## CdZnTe2 (space group No. 25), (001) plane strained biaxially by +1%
PET-MAD-S 1.6 (machine-learned potential) results
atomic volume: 32 Å³ per atom

## ZrTi2N3 (space group No. 71), (001) plane strained biaxially by -3%
DFT-r2SCAN results
atomic volume: 10 Å³ per atom

## Ti2PtNiSi2 (space group No. 11)
DFT-PBEsol results
atomic volume: 14 Å³ per atom

## hexagonal Na3P (space group P63/mmc)
PET-OMat-S (machine-learned potential) results
atomic volume: 24 Å³ per atom
experiment: volume 23.32 Å³/atom (165 K, diffraction)

## Co2Ni2SiGe (space group No. 6), +0.75% strain applied along the [001] axis
PET-OMat-S (machine-learned potential) results
atomic volume: 11 Å³ per atom

## ZrSi7C8 (space group No. 160)
DFT-PBE results
atomic volume: 11 Å³ per atom

## NiCoAl2 (space group No. 123)
DFT-PBE results
atomic volume: 12 Å³ per atom

## CoNi2Si6 (space group P-3m1), -3% biaxial strain in the (0001) plane
PET-OMat-S (machine-learned potential) results
atomic volume: 13 Å³ per atom

## AlTaO4 (space group Pbcn), +0.5% biaxial strain in the (010) plane
PET-MAD-S 1.6 (machine-learned potential) results
atomic volume: 10 Å³ per atom
experiment: unstrained AlTaO4 (Pbcn): volume 10.06 Å³/atom (diffraction)

## rhombohedral Al4C3, +2% strain applied along the [0001] axis
DFT-PBEsol results
atomic volume: 12 Å³ per atom
experiment: unstrained Al4C3 (R-3m): volume 11.42 Å³/atom (diffraction)

## Sr2TiNbO6 (space group No. 87)
MACE-MPA-0 (machine-learned potential) results
atomic volume: 13 Å³ per atom

## B2 MgY (space group Pm-3m)
DFT (LDA) results
atomic volume: 25 Å³ per atom
experiment: volume 27.65 Å³/atom (diffraction)